Q: What does optB88-vdW give for Ir₂ZnAl(110) surface (space group Fm-3m, no. 225) (6.3 Å film)?
A: The calculated bandgap energy is 0.00 eV.

Q: What does hybrid DFT (HSE06) give for a (010)-oriented film of CaMg₂Cu₂ (about 9 Å thick (on the ordered crystal's own axes), with In for the outermost Mg)?
A: The work function is 3.77 eV.

Q: What does HSE12 give for Zr-site Sc in ZrNbAl₄ (space group F-43m, no. 216) (1 in 4)?
A: The near-Fermi-level density of states (DOS, window half-width ≈ 0.4 eV) is 0.275 states/eV per atom.

Task: estimate the BEEF-vdW result for a (110)-oriented film of Ni₄Zn (about 12 Å thick ({210} on the underlying cubic axes)).
Answer: magnetization M 0.31 μ_B/atom

Task: estimate the DFT (PBEsol) result for a neutral Ge vacancy in Lu₂Ge₂O₇ (space group C2/m, no. 12) (33-atom cell).
Answer: total magnetic moment per cell 4 Bohr magnetons and largest on-site spin moment 0.972 Bohr magnetons

Q: What does hybrid DFT (HSE06) give for Ti₂TaBi(110) surface (space group P4/mmm, no. 123) (12.3 Å film)?
A: The work function is 4.22 eV.

Task: estimate the DFT (PBEsol) result for Nb-site Sc in Nb₂Zn₃Ga (space group R-3m, no. 166) (1 in 8).
Answer: near-Fermi-level density of states (DOS, window half-width ≈ 0.4 eV) 0.501 states/eV per atom

Q: What does DFT (PBEsol) give for a (001)-oriented film of CoCr₂Te₄ (about 12 Å thick (on the ordered crystal's own axes))?
A: The near-Fermi-level density of states (DOS, window half-width ≈ 0.2 eV) is 0.659 states/eV per atom, the spin polarization P close to the Fermi level is 37.53 % and the largest on-site spin moment is 3.233 Bohr magnetons.

Task: estimate the PET-OMAD-S (machine-learned potential) result for TaMo₃C₂N₂ (space group P-6m2, no. 187).
Answer: second-order elastic constant C44 222.2 GPa, polycrystalline Poisson's ratio ν (Hill average) 0.235, polycrystalline longitudinal sound velocity 7.627 km/s, S-wave velocity of the polycrystalline material 4.488 km/s and θD^el 682.0 K

Q: What does LAK give for Al₂CO(110) surface (space group I-42d, no. 122) (9.4 Å film)?
A: The calculated direct gap Eg,dir is 1.991 eV.

Task: estimate the vdW-DF-C09 result for ZnInAlO4 (space group Cmcm).
Answer: calculated width of the largest electronic gap close to EF 1.435 eV and calculated energy separation between the highest filled and lowest empty states 1.435 eV

Experiment gives C7NH3S (P1) a volume of 10.49 Å³/atom (diffraction).
Q: What does vdW-DF3-opt2 give for C7NH3S (space group P1) (remark: doubtful: this method may have relaxed the cell to another structure than the given one)?
A: The average volume per atom is 10.7 Å3/atom.

Q: What does PBEsol+DMFT give for Si-site Al in CuSiO₃ (space group Pmma, no. 51) (12.5% Al) (remark: not the ground state)?
A: The maximum long-time d-shell magnetic moment in the paramagnetic phase is 0.833 Bohr magnetons and the largest instantaneous d-shell moment m_inst is 0.932 Bohr magnetons.

Q: What does HLE17 give for a neutral As vacancy (site 2 of 3) in Ta₅NbAs₃P₃ (space group P3m1, no. 156) (36-atom cell)?
A: The near-Fermi-level density of states (DOS, window half-width ≈ 0.4 eV) is 0.360 states/eV per atom.

Q: What does hybrid DFT (HSE06) give for Sr₃ZnTa₂O₉ (space group P-3m1, no. 164)?
A: The average volume per atom is 13.0 Å3/atom.

Task: estimate the hybrid DFT (HSE06) result for a neutral Li interstitial in La2NiGeO6 (space group C2/m) (30-atom cell) (remark: not the ground state; doubtful: the moment doesn't fit the electron count, so bands are partly filled on this k-mesh).
Answer: calculated width of the largest electronic gap close to EF 3.031 eV, calculated energy separation between the highest filled and lowest empty states 0.000 eV, total magnetic moment per cell 5.25 Bohr magnetons and largest on-site spin moment 1.652 Bohr magnetons

Task: estimate the r2SCAN+SOC result for the (100) surface of Nb5V (space group C2/m) (9.7 Å film).
Answer: near-Fermi-level density of states (DOS, window half-width ≈ 0.2 eV) 1.065 states/eV per atom

Q: What does DFT (PBEsol) give for a neutral Ni-on-Co antisite (next to 4 Ni and 8 Pt) in Co3Pt4Ni (space group I4/mmm) (32-atom cell, from the pure elements)?
A: The energy of formation is -0.13 eV.

Task: estimate the DD-r2SCANH result for Li-site Mn in cation-ordered rocksalt Li₃NbO₄ (1 in 12) (remark: doubtful).
Answer: calculated width of the largest electronic gap close to EF 2.579 eV

Q: What does hybrid DFT (HSE06) give for Zn-site Al (site 2 of 4) in MgHgZn₄Te₆ (space group P3m1, no. 156) (6.25% Al)?
A: The calculated width of the largest electronic gap close to EF is 1.172 eV and the calculated energy separation between the highest filled and lowest empty states is 0.000 eV.

Task: estimate the hybrid DFT (HSE06) result for the (010) surface of LaYIrGa (space group Amm2) (8.3 Å film).
Answer: work function 2.68 eV

Q: What does optB88-vdW give for a (101)-oriented film of ZrTiAg (about 10 Å thick, with Zn for the outermost Ag)?
A: The magnetization M is 0.10 μ_B/atom.

Q: What does r2SCAN+D3(BJ) give for Cu₂GeS₂Se(010) surface (space group Imm2, no. 44) (16.8 Å film) (remark: doubtful: the gap is so narrow that the bands may be crossed or inverted)?
A: The calculated bandgap energy is 0.09 eV.

Task: estimate the DFT (r2SCAN) result for a neutral Bi vacancy (site 1 of 2) in CaBi₂RuO₆ (space group R3, no. 146) (30-atom cell).
Answer: average outward displacement of the defect's nearest neighbors 0.276 Å and max. displacement of host atoms 0.977 Å

Task: estimate the DFT (r2SCAN) result for Sc5AgSe4S4 (space group Imm2) (remark: doubtful: two programs disagree under PBEsol).
Answer: harmonic mean of the directional hole effective masses 0.789 mₑ

Q: What does OFR2 give for a neutral Se-on-Sb antisite (site 2 of 2) in Sc5Sb4Se (space group Immm) (30-atom cell)?
A: The near-Fermi-level density of states (DOS, window half-width ≈ 0.4 eV) is 0.362 states/eV per atom.

Q: What does hybrid DFT (HSE06) give for TiNb₃CN₃(11-20) surface (space group R3m, no. 160) (7.7 Å film)?
A: The near-Fermi-level density of states (DOS, window half-width ≈ 0.2 eV) is 0.261 states/eV per atom.

Q: What does r2SCAN+rVV10 give for Mn₄C (space group Pm-3m, no. 221)?
A: The near-Fermi-level density of states (DOS, window half-width ≈ 0.4 eV) is 0.737 states/eV per atom, the spin polarization P close to the Fermi level is -29.22 % and the largest on-site spin moment is 3.999 Bohr magnetons.

Task: estimate the vdW-DF result for a neutral Se vacancy (6-fold site) in La₆YSe₈ (space group I4/mmm, no. 139) (30-atom cell, from the pure elements) (remark: doubtful: it includes the strain energy of another functional's geometry).
Answer: energy of formation 4.65 eV

Task: estimate the HISS result for YIrGe (space group Pnma, no. 62).
Answer: near-Fermi-level density of states (DOS, window half-width ≈ 0.4 eV) 0.207 states/eV per atom

Q: What does hybrid DFT (HSE06) give for Pb₄Se₃Te(110) surface (space group P4/mmm, no. 123) (9.3 Å film)?
A: The calculated bandgap energy is 1.10 eV.

Q: What does hybrid DFT (HSE06) give for SrRuPF(100) surface (space group P4/nmm, no. 129) (10.0 Å film)?
A: The work function is 3.48 eV.